Calculated properties

SrZn(OH)4·H2O [#2] | r²SCAN | volume 10.0 Å³ per atom
SnTaNbO6 (tin tantalum niobium oxide) [#8] | r2SCAN+rVV10 | volume 14.5 Å³ per atom
HfTi2N3 [Immm] | r²SCAN | volume 10.3 Å³ per atom
Ba3LaInS6 (barium lanthanum indium sulfide) [#167] | r2SCAN+rVV10 | volume 27.4 Å³ per atom
Ag3VSeS3 [#160] | r2SCAN+rVV10 | volume 26.4 Å³ per atom
SiO2 (silicon(IV) oxide) [#36] | r²SCAN | volume 17.1 Å³ per atom [lab value: volume 16.90 Å³/atom (150 K, diffraction)]
Ag3AuTe2 (silver gold telluride) [#214] | r²SCAN | volume 23.9 Å³ per atom [lab value: volume 23.30 Å³/atom (diffraction)]
hydrophilite (calcium dichloride) | r2SCAN+rVV10 | volume 27.4 Å³ per atom [lab value: volume 28.09 Å³/atom (diffraction)]
Li2NbF6 (lithium niobium fluoride) [#162] | r²SCAN | volume 10.8 Å³ per atom [lab value: volume 10.95 Å³/atom (diffraction)]
YBO2Se [#36] | r²SCAN | volume 19.4 Å³ per atom
Sc4Co7Ge6 (scandium cobalt germanide) [#229] | r²SCAN | volume 14.0 Å³ per atom
Ca3Rh2Ge3O12 [#230] | r²SCAN | volume 11.8 Å³ per atom
Ba3AlHO4 [Pnma] | r²SCAN | volume 17.3 Å³ per atom [lab value: volume 17.20 Å³/atom (293 K, diffraction)]
ordered Ba0.2Ca0.8Se [#12] | r2SCAN+rVV10 | volume 27.8 Å³ per atom
β-cupric selenide | r²SCAN | volume 19.6 Å³ per atom [lab value: CuSe (P63/mmc): volume 19.31 Å³/atom (diffraction)]
MoCoP (molybdenum cobalt phosphide) [#62] | r²SCAN | volume 11.9 Å³ per atom